Calculated properties

Q: What does MACE-MPA-0 (machine-learned potential) give for AlRuBi2O6 (R-3, #148)?
A: The VRH shear modulus G is 46.90 GPa, the VRH Young's modulus is 123.6 GPa, the ν_VRH is 0.318, the polycrystalline longitudinal elastic wave velocity vl is 4.461 km s⁻¹, the transverse elastic wave velocity in the polycrystal is 2.304 km s⁻¹ and the ΘD (elastic) is 334.8 K.

Task: estimate the AM05 result for Ni2CoMn (Pmmm, #47) (+1% strain along [001], no Poisson relaxation).
Answer: DOS within ~0.4 eV of EF 1.289 states/eV per atom and max. atomic spin moment ms 2.870 μB

Q: What does GLLB-SC give for vacancy-ordered double perovskite Cs2TeCl6 (Fm-3m, #225) (-1.5% strain along [110], no Poisson relaxation)?
A: The calculated lowest direct band-gap energy E_dir is 4.237 eV.

Task: estimate the r²SCAN result for InGaAlSb3 (Cc).
Answer: ΔEf -0.2 eV/atom

Q: What does LDA give for WC-type NbN (P-6m2) (-1% uniaxial strain along [0001])?
A: The frequency of the lowest Γ-point optical mode (negative values denote imaginary frequencies) is 542.9 cm⁻¹.

Task: estimate the MACE-MPA-0 (machine-learned potential) result for CoIrSi2 (Pmc21, #26).
Answer: VRH shear modulus G 86.06 GPa, VRH Young's modulus 223.8 GPa, ν_VRH 0.301, polycrystalline longitudinal elastic wave velocity vl 5.550 km s⁻¹, transverse elastic wave velocity in the polycrystal 2.963 km s⁻¹ and ΘD (elastic) 418.9 K

Q: What does PBE give for thortveitite (Sc2Si2O7)?
A: The directionally averaged hole effective mass (harmonic mean) is 3.296 m_e.

Task: estimate the AM05 result for GeO2 (I41/amd).
Answer: calculated lowest direct band-gap energy E_dir 2.466 eV
In experiments on GeO2 (rutile, P42/mnm), the band gap is 4.68 eV (10 K, optical absorption).

Task: estimate the PBEsol result for Fe3ZnC (Pm-3m) (+1.6% biaxial strain in the (001) plane, other dimensions held).
Answer: DOS within ~0.2 eV of EF 0.717 states/eV per atom, near-EF spin polarization -73.84 %, max. atomic spin moment ms 1.477 μB, strain energy Es 9.386 meV per atom and mean biaxial stress (tension positive) 8.708 GPa

Task: estimate the r²SCAN result for a sheet of VSe2 (remark: doubtful).
Answer: WF 5.0 eV

Q: What does PBE+D3(BJ) give for VSSe (P-6m2, #187)?
A: The average volume per atom is 18 Å³/atom.

Task: estimate the PBE result for Sn2CuAuNi4 (Amm2, #38) (-0.5% uniaxial deformation along [100]).
Answer: DOS within ~0.2 eV of EF 0.581 states/eV per atom

Q: What does PBE give for SiO2 (P6222, #180) (-1.2% isotropic strain within the (0001) plane)?
A: The average volume per atom is 14 Å³/atom.
In experiments on unstrained SiO2 (P6222), the volume is 13.23 Å³/atom (diffraction).

Task: estimate the SevenNet-l3i5 (machine-learned potential) result for Pd2LaGe2 (I4/mmm, #139) (-4.5% uniaxial deformation along [001]).
Answer: average volume per atom 20 Å³/atom

Q: What does r²SCAN give for Al5GaP6 (Pmm2, #25) (using the GaAl5As6 cell parameters) (remark: without LO-TO splitting)?
A: The maximum zone-center phonon frequency (no LO-TO splitting) is 413 cm⁻¹.

Task: estimate the r²SCAN result for InScN2 (R-3m, #166).
Answer: C13 98.50 GPa, C33 379.3 GPa, C44 92.24 GPa, ν_VRH 0.255, polycrystalline longitudinal elastic wave velocity vl 7.394 km s⁻¹ and transverse elastic wave velocity in the polycrystal 4.238 km s⁻¹

Q: What does LDA give for GaInLu3N5 (R3m, #160)?
A: The frequency of the lowest Γ-point optical mode (negative values denote imaginary frequencies) is 51.94 cm⁻¹.

Q: What does optB88-vdW give for 1T-PtS2 (P-3m1)?
A: The calculated lowest direct band-gap energy E_dir is 0.750 eV.

Task: estimate the PBE result for L11 CuPt (remark: doubtful: it includes the strain energy of another functional's geometry).
Answer: energy per atom referenced to the P3m1 structure -57.59 meV per atom

Task: estimate the PBE result for rutile SnO2 (P42/mnm, #136) (+0.75% uniaxial deformation along [001]).
Answer: strain energy Es 0.585 meV per atom and tension-positive uniaxial stress 2.060 GPa

Task: estimate the LDA result for AgRbCl2 (P-3m1, #164) (using the RbAgBr2 cell parameters).
Answer: calculated lowest direct band-gap energy E_dir 2.126 eV

Q: What does PBE give for Hf3ZrS8 (P-4m2)?
A: The ΔEf is -1.3 eV/atom.

Q: What does PBEsol give for PbH2GeO4 (I-42d, #122)?
A: The me* is 2.07 m_e.

Q: What does PET-OMAD-S+D3(BJ) (machine-learned potential) give for SbNbO4 (P21/c) (started as P-1)?
A: The energy per atom referenced to the P21/c structure is 0.00 meV per atom.